DFT results

Task: estimate the DFT (r2SCAN) result for neutral $\mathrm{v_{Cr}}$ in LiCrS$_{2}$ (C2/m) (supercell size: 32 atoms) (remark: doubtful: the moment doesn't fit the electron count, so bands are partly filled on this k-mesh).
Answer: total spin moment per cell 0.984 Bohr magnetons and maximum local spin moment 2.719 Bohr magnetons

Q: What does DFT (LDA) give for the (100) surface of CoNiB2 (Pmn21) (4.5 Å film)?
A: The work function is 5.48 eV.

Task: estimate the rigid-ion Morse (force field) result for the MgZr$_{2}$O$_{5}$ (001) surface (Cmcm) (film thickness 15.6 Å).
Answer: surface energy per unit area 2.53 J/m2

Q: What does DFT-PBEsol give for the corundum-type indium(III) oxide (0001) surface (R-3c) (film thickness 7.2 Å)?
A: The mean nearest-neighbour distance is 2.067 Å, the slab thickness between the outermost nuclei is 4.906 Å and the shortest interatomic distance is 1.992 Å.

Q: What does RPBE give for a neutral Al-on-Zn antisite in Zn2Ga3AlO8 (R-3m) (28-atom cell, from the pure elements) (remark: doubtful: it includes the strain energy of another functional's geometry)?
A: The defect formation energy is -0.68 eV.

Q: What does DFT-PBEsol give for neutral $\mathrm{v_{S}}$ in Pb$_{6}$SSe$_{3}$Te$_{2}$ (P3m1) (48-atom supercell, referenced to the pure elements) (remark: doubtful)?
A: The defect formation energy is 2.05 eV.

Task: estimate the PET-MAD-S 1.6 (machine-learned potential) result for CuAu-ordered copper indium diselenide.
Answer: G$_{Hill}$ 21.22 GPa, polycrystalline Young's modulus (Hill) 56.83 GPa, c$_{11}$ 96.53 GPa, c$_{12}$ 30.88 GPa, c$_{13}$ 50.15 GPa and c$_{33}$ 73.98 GPa
When CuInSe2 (I-42d) is measured, the shear modulus is 21.81 GPa (polycrystal, 295 K, from pulse-echo speeds of sound). When CuInSe2 (chalcopyrite, I-42d) is measured, the Young's modulus is 68.8 GPa (ultrasound).

Q: What does PET-OMAD-S (machine-learned potential) give for Ru3Ir (Pm-3m)?
A: The cell volume per atom is 13.5 A^3/atom.

Q: What does DFT-PBEsol give for neutral $\mathrm{v_{Th}}$ in ThAu (Cmcm) (+1.5% biaxial strain in the (001) plane, 24-atom supercell)?
A: The average outward displacement of the defect's nearest neighbors is 0.053 Å and the largest atomic shift in the host crystal is 0.243 Å.

Task: estimate the DFT-PBE result for In4AsN2Sb (Pmm2).
Answer: formation energy from the elements 0.22 eV per atom

Q: What does DFT-PBE give for BaScAlB$_{2}$O$_{7}$ (R3)?
A: The formation energy from the elements is -2.92 eV per atom.

Q: What does DFT (r2SCAN) give for a two-dimensional crystal of Si$_{3}$H (outermost H replaced by Br)?
A: The valence band maximum below the vacuum level is 5.52 eV.

Task: estimate the HSEsol result for $\mathrm{Ti_{Bi}}$ in cesium silver bismuth chloride double perovskite (1 out of 4) (remark: doubtful: the step to a band edge, which was taken from another method's bands, may not hold here).
Answer: calculated widest DOS gap near the Fermi level E$_{F}$ 2.704 eV and calculated HOMO-LUMO energy gap ΔE$_{HL}$ 2.704 eV
Experimentally, undoped Cs2AgBiCl6 (double perovskite, Fm-3m) has a band gap of 2.77 eV.

Q: What does PBE+D3(BJ) give for a two-dimensional crystal of Sr$_{2}$CuO$_{2}$I$_{2}$ (I4/mmm) (1-layer slab)?
A: The work function is 5.98 eV.

Q: What does DFT (r2SCAN) give for Ti$_{3}$Co$_{3}$GeSi$_{2}$ (P-6) (remark: doubtful: it includes the strain energy of another functional's geometry)?
A: The formation energy from the elements is -0.69 eV per atom.

Q: What does PET-OMat-S (machine-learned potential) give for $\mathrm{Sn_{As}}$ (site 2 of 3) in ordered In$_{0.5}$Al$_{0.5}$P$_{0.5}$As$_{0.5}$ (Pm) (1 out of 6)?
A: The ΔE$_{sub}$ is 1.79 eV.